Computed values

SrPb$_2$SiCl$_2$ (C2/m, No. 12) by DFT (PBEsol) (remark: doubtful: it relaxed to a cell whose proportions differ from the given one's by over 8%) -> ω$_{max}$(Γ) of the simulation cell 319.4 cm⁻¹, ΔH$_{mix}$ relative to Sr$_3$SiCl$_2$ (Immm) and Pb$_3$SiCl$_2$ (Immm) -142.7 meV per atom
NiAs-type baria (P6$_3$/mmc, No. 194) by r2SCAN meta-GGA -> shear modulus (VRH average) 29.90 GPa, Young's modulus E in the Hill approximation 79.17 GPa, C11 114.9 GPa, C12 65.97 GPa, C13 35.91 GPa; vs experimental value: BaO (Fm-3m): shear modulus 35.4 GPa
Lu$_6$N$_3$S$_2$O (C2/m, No. 12) by SevenNet-l3i5 (machine-learned potential) (remark: without LO-TO splitting) -> ω$_{max}$(Γ) 445 cm⁻¹
Ta$_2$MoN$_3$ (R32, No. 155), +1% uniaxial strain along [0001] by vdW-DF3-opt1 -> atomic volume 10.6 Å³/atom
PbAl$_2$ZrO$_6$ (P-3m1, No. 164) by HSE06 hybrid DFT -> calculated energy band gap 1.84 eV
PtSeTe (P-3m1, No. 164), -0.75% uniaxial strain along [1-100] by r2SCAN+D3(BJ) -> lowest ω$_{opt}$(Γ) (< 0 if imaginary) 35.93 cm⁻¹
ZrV$_2$C (Cmcm, No. 63) by PET-OMat-S (machine-learned potential) (remark: without LO-TO splitting) -> ω$_{max}$(Γ) 502 cm⁻¹
BaCu2 (Cmmm) by rVV10 -> DOS within ~0.4 eV of E$_F$ 0.443 states/eV per atom
Hf$_3$Ti$_2$In (Cmmm, No. 65), at 1.5 GPa by BLYP -> DOS within ~0.2 eV of E$_F$ 1.264 states/eV per atom
FeAlGe (P4/nmm, No. 129) by MS-PBEl -> E$_{form}$ -0.24 eV/atom
ScZr$_2$MgN (P4/mmm, No. 123), +0.8% biaxial strain in the (001) plane by HSE06 hybrid DFT -> DOS within ~0.2 eV of E$_F$ 0.363 states/eV per atom, ΔE vs. the undeformed cell 2.171 meV per atom, mean biaxial stress (tension positive) 2.281 GPa
BaPdTe (F-43m) by MS1 -> harmonic mean of the directional hole effective masses 0.210 m_e
Sn6SSe4Te (P3m1) by r2SCAN meta-GGA (remark: without LO-TO splitting) -> ω$_{max}$(Γ) 207 cm⁻¹
As2OSeS (P1), (010) in-plane biaxial strain of -1.6% by PET-MAD-S 1.6+D3(BJ) (machine-learned potential) -> ΔE vs. the undeformed cell 1.296 meV per atom, mean biaxial stress (tension positive) -0.617 GPa
Nb$_4$AsP$_3$ (C2, No. 5), +0.75% biaxial strain in the (001) plane by r2SCAN meta-GGA (remark: without LO-TO splitting) -> ω$_{max}$(Γ) 384 cm⁻¹
Cu$_2$Ga$_2$SO$_3$ (Cm, No. 8) by DFT (PBEsol) -> atomic volume 12.0 Å³/atom
Ge3Te4 (R-3m) by rVV10 -> E$_{form}$ -0.05 eV/atom
BaSrLa$_4$Zn$_2$O$_{10}$ (I422, No. 97) by DFT (PBEsol) -> static relative permittivity 55.8
BaTa2S6 (P-31m) by HSE12s -> incompressibility 42 GPa
KSrP (R-3m, No. 166) by GW (G0W0@r2SCAN) -> calculated minimum vertical band gap 1.661 eV
ScTaO4 (C2/c), -3.6% biaxial strain in the (001) plane by DFT (PBEsol) (remark: without LO-TO splitting) -> ω$_{max}$(Γ) 843 cm⁻¹
dinickel boride (Ni$_2$B) (I4/mcm, No. 140), at 3 GPa by MS-PBEl -> DOS within ~0.2 eV of E$_F$ 0.585 states/eV per atom
PdPtCl6 (R-3) by PET-MAD-S 1.6 (machine-learned potential) (remark: without LO-TO splitting) -> ω$_{max}$(Γ) 318 cm⁻¹
Pd$_9$Mg$_2$Zn (P-3m1, No. 164) by PET-MAD-S 1.6 (machine-learned potential) -> E$_{form}$ -0.43 eV/atom